At the r2SCAN level, Sr5Sn2As6 in Pbam shows a volume of 29.2 Å³/atom. In the lab, it shows a volume of 28.80 Å³/atom (150 K, diffraction).
According to r2SCAN+rVV10, the (100) surface of AgIn32As7P24 in Cmm2 has a surface energy σ of 0.78 J/m2.
According to r2SCAN, a (10-11)-oriented LuSiB surface in P-6m2 has a surface energy σ of 1.48 J/m2.
At the r2SCAN+rVV10, averaged at 300 K level, Rb2SiF6 in Fm-3m shows an average effective mass of holes of 16.62 m_0.
According to HSE06, BiSc3S6 in P21/m has a volume of 20.9 Å³/atom.
At the r2SCANh level, La24LuIn7O48 in Cm shows a bandgap calculated with spin–orbit coupling (SOC) of 4.15 eV, a calculated density of 6.43 g/cm^3 and a formation energy with respect to competing phases of 36 meV atom⁻¹.
According to r2SCAN, a (015)-oriented FeNi2 surface in Immm has a work function φ of 4.56 eV.
At the r2SCAN level, NiCuZn2 in P4/mmm shows a √⟨v_F²⟩ of 7.95 10⁵ m/s, a Drude plasma frequency for E ∥ a of 6.60 eV, a plasma frequency ωp along b of 6.60 eV and a plasma frequency ωp along c of 8.75 eV.
At the r2SCAN, of the electrons alone, at long wavelengths level, ε-silver vanadium oxide shows a double refraction of 0.252 and an index of refraction of 2.544.
According to r2SCAN, lithium uranate in Pnma has a G of 44 GPa and an elastic modulus of 111 GPa.
According to r2SCAN, W2CoB2 in Immm has an enthalpy of formation of -0.42 eV/atom.
According to HSE06, as a correction to r2SCAN+rVV10, a (001)-oriented calcium tellurite surface in Pmmn (remark: the crystal distorts in a learned potential) has a HSE06 ionization potential of the most stable surface of 5.41 eV and an electron affinity (EA) from the HSE06 hybrid functional of 1.29 eV.
At the PBEsol level, a (01-3)-oriented SrTi7Ta8C16 surface in P-1 shows a surface energy σ of 1.45 J/m2.
According to r2SCAN+rVV10, La2MoO6 in I41/acd has a theoretical energy band gap of 2.96 eV. In experiments on La2MoO6 (I41/acd), the optical gap is 3.65 eV (at an unstated temperature, by reflection spectroscopy, on a powder).
At the r2SCAN level, Sr2ZnSi in P21/m shows an enthalpy of formation of -0.39 eV/atom.
According to r2SCAN+rVV10, NaAlTe2 in I4/mcm has a hydrogenic donor ionization energy ED of 24.8 meV, an aB* of a hydrogen-like donor of 20.4 Å and a static permittivity εs in the screened Coulomb potential of a point charge of 14.3.